With HSE06, we obtain for Sb2I3Cl3 (R3) a calculated energy gap of 3.31 eV.
Calculations on CaPbTi2O6 (Pmc21, orthorhombic) with G0W0 with spin-orbit coupling yield a calculated energy gap of 3.70 eV.
With HSE06, we obtain for AlSb (F-43m) a calculated energy gap of 1.76 eV. Experiment gives it a band gap of 1.6 eV (300 K).
Calculations on LiVIrGa (F-43m, cubic) with HSE06 yield a calculated energy gap of 1.02 eV.
Calculations on Cs3Cu4Se4 (Pm, monoclinic) with r2SCAN+rVV10 yield a calculated energy gap of 0.00 eV.
With G0W0 with spin-orbit coupling, we obtain for RbTl3(TeO3)2 (P21, monoclinic) a calculated energy gap of 3.52 eV.
With r2SCAN, we obtain for CsAgBi3 (I4mm) a calculated energy gap of 0.00 eV.
Calculations on Cs2Mg3W4O16 (I-42d) with HSE06 yield a calculated energy gap of 6.67 eV.
Calculations on NbTcO6 (R3) with r2SCAN+rVV10 yield a calculated energy gap of 1.83 eV.
With GW (G₀W₀@r2SCAN), we obtain for antimony selenide iodide (Pnma, orthorhombic) a calculated energy gap of 2.17 eV. In experiments on it, the band gap is 1.66 eV (indirect).
Calculations on CaHgCl4 (P21/c, monoclinic) with r2SCAN+rVV10 yield a calculated energy gap of 2.43 eV.
Calculations on Ba2SrUO6 (R-3, rhombohedral) with HSE06 yield a calculated energy gap of 4.22 eV.
Calculations on Sb2TeSe2 (R-3m, rhombohedral) with r2SCAN+D4 yield a calculated energy gap of 0.58 eV.
Calculations on tetragonal lithamide with HSE06 yield a calculated energy gap of 4.88 eV.
With PBE, we obtain for LaAuPb2 (P4/nmm, tetragonal) a calculated energy gap of 0.00 eV.
Calculations on InReO4 (I41/a) with HSE06 yield a calculated energy gap of 2.17 eV.
Calculations on SmMgCuAs2 (P3m1, trigonal) with HSE06 (remark: 4f levels left out) yield a calculated energy gap of 0.09 eV.
Calculations on antimony thiophosphate (C2221, orthorhombic) with HSE06+D3 yield a calculated energy gap of 2.62 eV.
With DD-r2SCANH with spin-orbit coupling, we obtain for orthorhombic thallium monofluoride (Pbcm, orthorhombic) a calculated energy gap of 4.59 eV.
With HSE06, we obtain for Na2PdH6 (Fm-3m, cubic) a calculated energy gap of 3.84 eV.
Calculations on BaHgGeSe4 (Ama2, orthorhombic) with HSE06 yield a calculated energy gap of 2.12 eV. Experimentally, BaHgGeSe4 (Ama2) has a band gap of 2.49 eV (powder).
With r2SCAN, we obtain for Chevrel-phase BaMo6S8 a calculated energy gap of 0.00 eV.
With HSE06, we obtain for ditellurium chloride (Cmcm, orthorhombic) a calculated energy gap of 0.44 eV.
Calculations on wurtsalt ZnZrN2 with r2SCAN+D4 yield a calculated energy gap of 2.49 eV.
Calculations on Li2AuAlP2 (Ibam) with HSE06 with spin-orbit coupling yield a calculated energy gap of 1.19 eV.
Calculations on Sn3SbP4 (Pm-3m) with r2SCAN yield a calculated energy gap of 0.00 eV.
With HSE06, we obtain for BiTeCl (P21/m) a calculated energy gap of 1.47 eV. In experiments on BiTeCl (polar hexagonal layered, P63mc), the band gap is 0.7 eV (optical spectroscopy).
Calculations on alpha-GeSe (Pnma) with HSE06 yield a calculated energy gap of 0.33 eV. When GeSe (Pnma) is measured, the band gap is 1.16 eV (orthorhombic).
With DD-r2SCANH with spin-orbit coupling, we obtain for KAgTe (P4/nmm, tetragonal) a calculated energy gap of 1.94 eV.
With r2SCAN, we obtain for normal spinel Mg2SnO4 (Fd-3m) a calculated energy gap of 2.73 eV.
Calculations on Y3MgN (Imma, orthorhombic) with r2SCAN+rVV10 yield a calculated energy gap of 0.00 eV.
Calculations on trifluoroamine oxide (P63mc, hexagonal) with r2SCAN+D4 yield a calculated energy gap of 6.04 eV.